Calculations on orthorhombic Mo6B3C (Amm2) with MACE-MPA-0 (machine-learned potential) yield a ΔH_f of -0.20 eV/atom.

Calculations on NbSb4 (C2/c) with PET-OMat-S (machine-learned potential) yield an isotropic shear modulus μ (Hill approximation) of 22.04 GPa, an aggregate Young's modulus Y (VRH) of 58.11 GPa, a ν_H of 0.318, a polycrystalline P-wave velocity of 3.503 km/s, a transverse acoustic velocity v_T in polycrystalline form of 1.809 km/s and a θ_D from the mean sound velocity of 197.2 K.

With HSE06 hybrid DFT, we obtain for CsRb3Co2O4 (Amm2) a magnetic moment per atom of 0.60 μB per atom.

Calculations on Cu2CdSiTe4 (I-42m) (on the lattice of Cu2ZnSiTe4) with r2SCAN meta-GGA yield a mean nearest-neighbour (NN) spacing of 2.556 Å and a mean bond length between the Cd site and its 4 nearest neighbours of 2.783 Å.

With GAM, we obtain for Li3NbO4 (I-42m) a ΔH_f of -2.15 eV/atom.

Calculations on rhombohedral Sc2CaSnO6 (R3) with DFT (PBEsol) yield a wavenumber of the lowest-lying optical phonon at the Brillouin zone centre (negative if imaginary) of 168.3 cm⁻¹, an average high-frequency dielectric constant of 4.436, a long-wavelength refractive index n_∞ averaged over polarisation directions of 2.106 and a n_e − n_o of -0.072.

Calculations on GaNbF6 (Fm-3m) with DFT (PBEsol) yield a bulk modulus of 19 GPa.

With HSE06 hybrid DFT, we obtain for cubic NbW3 (Fm-3m) (remark: doubtful: it includes the strain energy of another functional's geometry) a ΔH_f of -0.07 eV/atom.

Calculations on orthorhombic ordered HgSe0.25Te0.75 (Amm2) with r2SCAN meta-GGA yield a ΔH_f of -0.20 eV/atom.

With PET-OMat-S (machine-learned potential), we obtain for cubic TaVMoRh (F-43m) a polycrystalline P-wave velocity of 5.209 km/s, a transverse acoustic velocity v_T in polycrystalline form of 2.545 km/s and a θ_D from the mean sound velocity of 342.4 K.

With DFT-LDA, we obtain for ZnPbGeO4 (Pmc21) a mean atomic volume of 12.5 A^3/atom.

With PBEsol+DMFT, we obtain for Ag2FeInO4 (C2/m) a computed VBM–CBM gap of 1.45 eV.

Calculations on BeCdZn2Se4 (Pmm2) with r2SCAN meta-GGA yield an orientationally averaged effective hole mass (harmonic average) of 0.319 mₑ.

When Pd3In (I4/mmm) is measured, the formation enthalpy is -212.6 kJ/mol (powder, 320 K, liquid-tin solution calorimetry). With HSE06 hybrid DFT, we obtain for orthorhombic Pd3In (Pmmn) a ΔH_f of -0.64 eV/atom.

Calculations on tetragonal Ag2Ru5 (I4/mmm) with HSE06 hybrid DFT yield a mean atomic volume of 14.4 A^3/atom.

Calculations on ZrSi3C4 (P-4m2) (on the lattice of TiSi3C4) with HSE06 hybrid DFT yield a mean nearest-neighbour (NN) spacing of 1.892 Å and a mean bond length between the Zr site and its 4 nearest neighbours of 2.098 Å.